{"formula": "AuNi7", "sg": "Fm-3m", "xc": "PET-OMat-S (machine-learned potential)", "volume [Å³ per atom]": 11.7}
{"formula": "silver indium ditelluride", "sg": "R3m", "xc": "MACE-MPA-0 (machine-learned potential)", "remark": "without LO-TO splitting", "highest zone-center phonon frequency [cm⁻¹]": 173, "observed": "AgInTe2 (I-42d): highest zone-centre phonon = 168 cm⁻¹ (far-infrared reflectivity)"}